DFT results

Within r2SCAN+rVV10, Mo₃Te₈V [#44] is found to have a density of states within about 0.4 eV of the Fermi level of 0.364 states/eV per atom. Within PBEsol, Rb2CaMgBi2 [P-4m2] is found to have a mean electron effective mass of 0.09 electron masses. CH₄N₂Se [#18] (P = 1 GPa) was studied in HSE06+BSE, where its binding energy of the lowest direct exciton equals 1.446 eV, its energy of the lowest bright exciton equals 3.210 eV and its refractive index at 589 nm with excitons equals 2.048. Al₃Co₂Mn [#139] was studied in PBEsol, where its volume equals 12 Å³ per atom. Within PBEsol, MnSn₆ [#63] is found to have a net magnetic moment of 0.4 μB per atom. TaMo3 [Fm-3m] was studied in r²SCAN, where its density equals 12.03 g/cm³, its mean distance to the nearest neighbour equals 2.759 Å, its lattice constant a equals 6.372 Å and its mean distance from the Ta site to its 8 nearest neighbours equals 2.759 Å. InOP [#12] was studied in r2SCAN+D3(BJ), where its volume equals 19 Å³ per atom. GeV₅ [#65] was studied in mBEEF, where its density of states within about 0.2 eV of the Fermi level equals 0.871 states/eV per atom. Within WC, Al₁₂CuPt [#148] is found to have a density of states within about 0.4 eV of the Fermi level of 0.371 states/eV per atom. BiGa₂Ir₄Nb₄Sb [#82] ([110], [001] shear strain component = +6.75%) was studied in r²SCAN (remark: doubtful), where its hole mass (harmonic mean over directions) equals 0.560 m_e. FeLuNO [#123] (UUDD spin arrangement) was studied in rev-vdW-DF2, where its density of states within about 0.4 eV of the Fermi level equals 0.626 states/eV per atom, its largest spin moment on one atom equals 3.329 μB and its energy relative to the parallel start equals -23.57 meV per Fe atom. In experiments on SbO2IF8 (P21/c), the volume is 14.60 Å³/atom (diffraction). SbO2IF8 [P21/c] was studied in rVV10, where its volume equals 14 Å³ per atom. Al₃As₃InSb [#25] was studied in PBEsol, where its lowest optical phonon at the zone centre (negative if imaginary) equals 55.01 cm⁻¹. Ga₂InSe₂Te [#156] (biaxial ε∥ = +1%, (0001) plane) was studied in rev-vdW-DF2, where its volume equals 29 Å³ per atom. FGaS [#156] was studied in rVV10, where its volume equals 20 Å³ per atom. Zn6InO8 [Fm-3m] (on the lattice of Cu6InO8) was studied in r²SCAN, where its mean distance to the nearest neighbour equals 1.933 Å and its mean distance from the Zn site to its 4 nearest neighbours equals 1.912 Å. Experimentally, InSe (P63/mmc) has a band gap of 1.34 eV (as the energy of the lowest free exciton, at 17 K, by optical absorption, on a single crystal). Within evGW0@PBEsol, β-InSe (P = 2 GPa) is found to have a theoretical band gap of 1.2 eV. Within HSE12, MnPt₆Zn₅ [#71] (remark: not the ground state) is found to have a density of states within about 0.4 eV of the Fermi level of 0.171 states/eV per atom, a spin polarisation near the Fermi level of -2.64 % and a largest spin moment on one atom of 4.447 μB. CoB2PbO6 [R-3] was studied in PBEsol (remark: doubtful: the run may have ended in a false, metastable or unconverged electronic or spin state), where its largest spin moment on one atom equals 2.613 μB. Within HSE06, O₃SnSr [#74] (biaxial ε∥ = +2%, (100) plane) is found to have a longest distance from O to its first shell of neighbours of 2.095 Å and a strain normal to the (100) plane of -1.282 %. Within HSE06, Ag₆GeO₈S [#141] ([100], [001] shear strain component = +3%) is found to have a theoretical band gap of 0.8 eV. Measurements on unstrained MoSi2 (I4/mmm) find a volume of 13.42 Å³/atom (diffraction). Within SevenNet-0 (machine-learned potential), beta-MoSi₂ [#180] (-1.5% [0001] uniaxial strain) is found to have a volume of 14 Å³ per atom. Within PBEsol, MoRu₂Si₃Zr₃ [#38] (-1% [001] uniaxial strain) is found to have a volume of 16 Å³ per atom. C₈H₉NSe [#2] was studied in r2SCAN+D3(BJ), where its formation energy equals -0.1 eV per atom.